Crystal; Symmetry; Case; measured; Theory; Result
cubic Ni4Hf3Sb4; P-43m, #215; -; -; DFT-r2SCAN; "density 9.55 g/cm3; decomposition energy (negative if stable) 25 meV atom⁻¹; atomization energy per atom 5.00 eV atom⁻¹"
rhombohedral MoVMg2O6; R3, #146; -; -; DFT-r2SCAN; volume 10.4 Å³/atom
K2NiF4-type NiPr2O4; -; -; NiPr2O4 (Cmce): volume 13.16 Å³/atom (diffraction); r2SCAN+U; volume 13.2 Å³/atom
trigonal InTl3Cl6; P-3, #147; -; -; HSEsol; E_f -1.15 eV atom⁻¹
Mn6Fe3Se10; C222; -; -; DFT-r2SCAN; "largest atomic magnetic moment 4.23 μB; saturation magnetization 0.40 T; absolute spin polarisation at the Fermi level 100 %; energetic preference for ferromagnetism over the lowest-lying alternative ordering -218 meV per magnetic atom"
rhombohedral Pb2BaI6; R-3, #148; -; -; r2SCAN+rVV10; volume 45.2 Å³/atom
triclinic VBiI5Br; P1, #1; -; -; r2SCAN+rVV10; volume 38.0 Å³/atom
Ti4MoB2As; I4/mcm; -; -; DFT-r2SCAN; "density 6.02 g/cm3; decomposition energy (negative if stable) -23 meV atom⁻¹; atomization energy per atom 5.81 eV atom⁻¹; DOS at EF 0.57 per eV per atom"
tetragonal AlEu2Ge2; P4/mbm, #127; -; -; DFT-r2SCAN; E_f -0.64 eV atom⁻¹
orthorhombic VO2; Pmn21, #31; -; VO2 (monoclinic, P21/c): density 4.65 g/cm³ (X-ray density); r2SCAN+U; density 4.65 g/cm3
YNiSi2; Cmcm; -; -; DFT-r2SCAN; "rigidity modulus 72 GPa; modulus of elasticity in tension 182 GPa"
trigonal InNaCs2H6; P-3m1, #164; -; -; G₀W₀@r2SCAN; computed Eg,dir − Eg (G0W0, no excitonic effects) 0.26 eV
BaSrS4; C2; start: r²SCAN; -; GW (G₀W₀@r2SCAN); computed E_gap 3.40 eV
orthorhombic RbPbO4B; Pnma, #62; -; -; DFT-r2SCAN; computed smallest direct gap 1.66 eV
MnCo2Ru; F-43m; -; -; DFT-r2SCAN; E_f 0.06 eV atom⁻¹
tetragonal Ag2BaF8; I422, #97; -; -; DFT-r2SCAN; E_f -2.05 eV atom⁻¹